Calculated properties

Task: estimate the SevenNet-0 (machine-learned potential) result for Tl2PbI2Cl2 (No. 8).
Answer: mean atomic volume 42 Å³ per atom

Task: estimate the PBEsol result for Cs3RbNa2P2 (No. 156).
Answer: mean atomic volume 36 Å³ per atom

Q: What does r2SCAN give for PNSe (No. 145)?
A: The mean atomic volume is 19 Å³ per atom.

Q: What does HISS give for InGa5As5Sb (No. 156)?
A: The mean atomic volume is 24 Å³ per atom.

Task: estimate the r2SCAN+SOC result for Pt3Cd (Pm-3m).
Answer: mean atomic volume 16 Å³ per atom

Task: estimate the LDA result for TiZnSb (No. 129).
Answer: mean atomic volume 18 Å³ per atom

Task: estimate the PBEsol result for MgLa2O4 (No. 74).
Answer: mean atomic volume 16 Å³ per atom

Q: What does PBEsol+D3(BJ) give for Ba2MgF6 (No. 139)?
A: The mean atomic volume is 14 Å³ per atom.

Task: estimate the PBEsol result for Nb3Sb (No. 223) ((110) plane strained biaxially by -1.2%).
Answer: mean atomic volume 18 Å³ per atom
As measured, unstrained Nb3Sb (Pm-3n) has a volume of 18.24 Å³/atom (diffraction).

Q: What does LDA give for LiSnAs (No. 166) ((10-10) plane strained biaxially by -1%)?
A: The mean atomic volume is 21 Å³ per atom.

Q: What does PBEsol give for K2HgBrCl3 (No. 8)?
A: The mean atomic volume is 30 Å³ per atom.

Q: What does r2SCAN give for Au3AgZn2 (No. 123)?
A: The mean atomic volume is 16 Å³ per atom.

Task: estimate the r2SCAN result for HfTiRuPtSb2 (No. 9) (ε_[010] = +2.4%, uniaxial).
Answer: mean atomic volume 20 Å³ per atom

Q: What does PBEsol give for MoSi2-type Cr2Al (ε_[100] = +2%, uniaxial)?
A: The mean atomic volume is 12 Å³ per atom.

Task: estimate the PBEsol result for WAlO4 (C2/m) (+2% biaxial strain in the (001) plane).
Answer: mean atomic volume 10 Å³ per atom
Measurements on unstrained WAlO4 (C2/m) find a volume of 9.78 Å³/atom (diffraction).

Task: estimate the LDA result for Hf2NbMo3 (R-3m).
Answer: mean atomic volume 18 Å³ per atom

Task: estimate the r2SCAN+D3(BJ)-ATM result for O (P42/mnm) (at 4.5 GPa).
Answer: mean atomic volume 13 Å³ per atom

Q: What does r2SCAN give for Ga3AlPAs3 (Pmm2)?
A: The mean atomic volume is 22 Å³ per atom.

Task: estimate the EAM (force field) result for NiCu3 (No. 221).
Answer: mean atomic volume 12 Å³ per atom

Q: What does LAK give for Ba2WAlO6 (No. 225)?
A: The mean atomic volume is 13 Å³ per atom.

Q: What does r2SCAN+D3(BJ)+SOC give for In2Ga2AlP5 (No. 160)?
A: The mean atomic volume is 22 Å³ per atom.

Task: estimate the r2SCAN result for In3Al2N3As2 (No. 160) (under an applied pressure of 1.5 GPa).
Answer: mean atomic volume 18 Å³ per atom

Q: What does HSE06 give for W2RuNi (No. 25) (ε_[001] = +1%, uniaxial)?
A: The mean atomic volume is 14 Å³ per atom.

Q: What does BEEF-vdW give for TiNiPtAl (No. 216) (under an applied pressure of 8 GPa)?
A: The mean atomic volume is 14 Å³ per atom.